Crystal; Space group; System; Functional; Remark; Result; experimental value
WSSe; Pmma; sheet, 2 layers; rev-vdW-DF2; -; electron affinity 3.94 eV; -
rhombohedral In2Ga4P5As; R3; -; RS-DDH; -; "calculated widest gap near the Fermi level 1.507 eV; calculated gap between filled and empty levels 1.507 eV"; -
(111)-oriented cubic Ni6In2C surface; Fm-3m; 17.3 Å slab; r²SCAN+rVV10; -; surface energy 1.74 J/m2; -
orthorhombic CaZnIn; Pnma; cadmium incorporated on the indium sublattice (CdIn), 1 out of 8; PET-MAD-S 1.6 (machine-learned potential); -; substitution energy 0.43 eV; -
(010)-oriented monoclinic CsTlF2 surface; C2/m; 8.3 Å slab; DFT (LDA); -; ionization energy 5.51 eV; -
LiCuAl2Se4; I-4; neutral Al-on-Cu antisite, 64-atom cell, from the pure elements; DFT-r2SCAN; -; defect formation energy 2.45 eV; -
(100)-oriented tetragonal SrMgZnGa2 surface; I-4m2; 8.7 Å slab; DFT (LDA); -; density of states within about 0.2 eV of the Fermi level 0.511 states/eV per atom; -
orthorhombic La3Ti4O12; Amm2; neutral vacant lanthanum site (VLa) (site 1 of 3), 38-atom supercell; DFT-HSE06; -; density of states within about 0.4 eV of the Fermi level 0.325 states/eV per atom; -
monoclinic Nb5GaSn2; C2/c; neutral vacant tin site (VSn), 32-atom supercell; DFT-PBEsol; -; density of states within about 0.4 eV of the Fermi level 0.687 states/eV per atom; -
orthorhombic CdZn2SeTe2; C222; arsenic incorporated on the selenium sublattice (AsSe), 1 out of 4; DFT-PBEsol; -; density of states within about 0.4 eV of the Fermi level 0.212 states/eV per atom; -
(110)-oriented tetragonal MgTiAu4 surface; P4/mmm; 9.6 Å slab; optB86b-vdW; -; density of states within about 0.2 eV of the Fermi level 0.850 states/eV per atom; -
BaSbO3; R-3; -; DFT-r2SCAN; -; calculated band gap 0.93 eV; BaSbO3 (breathing-distorted cubic perovskite, Fm-3m): smallest direct gap = 2.54 eV (powder, 300 K, diffuse reflectance spectroscopy)
orthorhombic RbC2N2I3; Pmmn; neutral vacant nitrogen site (VN), 32-atom supercell, referenced to the pure elements; DFT-HSE06; doubtful: it includes the strain energy of another functional's geometry; defect formation energy 3.95 eV; -
monoclinic TaNbP2; C2; neutral vacant phosphorus site (VP) (site 3 of 4), 36-atom supercell; DFT-r2SCAN; -; "mean outward shift of the defect site's first shell of neighbours 0.017 Å; largest shift of a host atom 0.050 Å"; -
tetragonal HfZrCN; P4mm; neutral vacant hafnium site (VHf) (next to 4 C and 2 N), 48-atom supercell, referenced to the pure elements; SCAN+rVV10; doubtful: it includes the strain energy of another functional's geometry; defect formation energy 6.01 eV; -
CuTiGe; I4/mmm; (001) surface, 13.0 Å film; DFT-HSE06; -; density of states within about 0.2 eV of the Fermi level 0.389 states/eV per atom; -